DFT results

ZnTe (space group F-43m), +1.6% biaxial strain in the (001) plane; PET-OMat-S (machine-learned potential); average volume per atom: 30 Å^3/atom; vs expt.: unstrained ZnTe (F-43m): volume 28.22 Å³/atom (diffraction)
LiSrMn2F8 (lithium strontium manganese fluoride) (space group I422); PBE+U; average volume per atom: 13 Å^3/atom
ScGe2SbTe5 (space group P3m1); rVV10; average volume per atom: 31 Å^3/atom
Gd3CeO4 (gadolinium cerium oxide) (space group Amm2), at 15 GPa; DFT-PBE; average volume per atom: 18 Å^3/atom
Sn2Si4C3Ge3 (space group P3m1); optB88-vdW; average volume per atom: 17 Å^3/atom
TiReTe4 (titanium rhenium telluride) (space group P-6m2); rev-vdW-DF2; average volume per atom: 26 Å^3/atom
Sr2HfMnO6 (strontium hafnium manganese oxide) (space group P4/mmm), started as P4/mmm; PET-OMat-S (machine-learned potential) (remark: not the ground state); average volume per atom: 13 Å^3/atom
rhombohedral aluminium fluoride, at 6 GPa; DFT-PBE; average volume per atom: 10 Å^3/atom; vs expt.: AlF3 (R-3c) at ambient pressure: volume 10.92 Å³/atom (diffraction)
c-boron nitride, at 1.5 GPa; PET-OMat-S (machine-learned potential); average volume per atom: 6 Å^3/atom; vs expt.: BN (F-43m) at ambient pressure: volume 5.91 Å³/atom (diffraction)
bcc iron (space group Im-3m); DFT-r2SCAN; average volume per atom: 12 Å^3/atom; vs expt.: volume 11.76 Å³/atom (298 K, diffraction)
boron phosphide (BP) (space group P-6m2); GFN1-xTB (tight binding); average volume per atom: 16 Å^3/atom; vs expt.: BP (F-43m): volume 11.68 Å³/atom (diffraction)
CdSn2CuO4 (cadmium tin copper oxide) (space group Imm2); MACE-MPA-0 (machine-learned potential) (remark: doubtful: it relaxed to a cell whose proportions differ from the given one's by over 8%); average volume per atom: 20 Å^3/atom
SnGeSb4Te8 (space group R-3m), at 4.5 GPa; DFT (LDA); average volume per atom: 28 Å^3/atom
tetragonal STO (space group I4/mcm); DFT-PBE; average volume per atom: 12 Å^3/atom; vs expt.: volume 11.84 Å³/atom (diffraction)
Sr3GeSe (space group P3m1); MACE-MPA-0 (machine-learned potential); average volume per atom: 36 Å^3/atom
Cd4HgSe5 (cadmium mercury selenide) (space group I-4m2); DFT-r2SCAN; average volume per atom: 29 Å^3/atom
GeSi3C4 (space group P3m1); DFT-PBEsol; average volume per atom: 11 Å^3/atom
DyFe2Co2B (dysprosium iron cobalt boride) (space group Cmm2); DFT-PBE; average volume per atom: 13 Å^3/atom
AlPNAs (space group P-6m2); PBE+D3(BJ); average volume per atom: 16 Å^3/atom
ScInAl2N4 (scandium indium aluminum nitride) (space group P2/m); SevenNet-l3i5 (machine-learned potential); average volume per atom: 10 Å^3/atom
Cd2SeS (space group Ima2); DFT-PBE; average volume per atom: 28 Å^3/atom
rock-salt germanium monoselenide (space group Fm-3m); rev-vdW-DF2; average volume per atom: 23 Å^3/atom; vs expt.: GeSe (Pnma): volume 22.57 Å³/atom (diffraction)
WNb3 (space group P4/mmm); PET-OMat-S (machine-learned potential); average volume per atom: 18 Å^3/atom
Cu2InScO4 (copper indium scandium oxide) (space group P-3m1); DFT-r2SCAN; average volume per atom: 13 Å^3/atom
PbSrTi2O6 (lead strontium titanium oxide) (space group P4/mmm); DFT-r2SCAN; average volume per atom: 12 Å^3/atom
LaYTa2O8 (lanthanum yttrium tantalum oxide) (space group P2), +0.5% uniaxial strain along [010]; DFT-PBE; average volume per atom: 13 Å^3/atom
AgNiAl2 (space group Pmm2), at 16 GPa; DFT-PBEsol; average volume per atom: 13 Å^3/atom
TbCoB4 (terbium cobalt boride) (space group Pbam); DFT-PBE; average volume per atom: 10 Å^3/atom
RbGeBr2I (space group P4/mmm); PET-OMAD-S (machine-learned potential); average volume per atom: 35 Å^3/atom
titanium orthosilicate (TiSiO4) (space group C2), +1% biaxial strain in the (001) plane; MACE-MPA-0 (machine-learned potential); average volume per atom: 20 Å^3/atom
gamma-indium monoselenide (space group R3m); optB88-vdW; average volume per atom: 31 Å^3/atom
HfTiSi2 (hafnium titanium silicide) (space group Pmn21), -0.75% biaxial strain in the (001) plane; PET-OMAD-S (machine-learned potential); average volume per atom: 15 Å^3/atom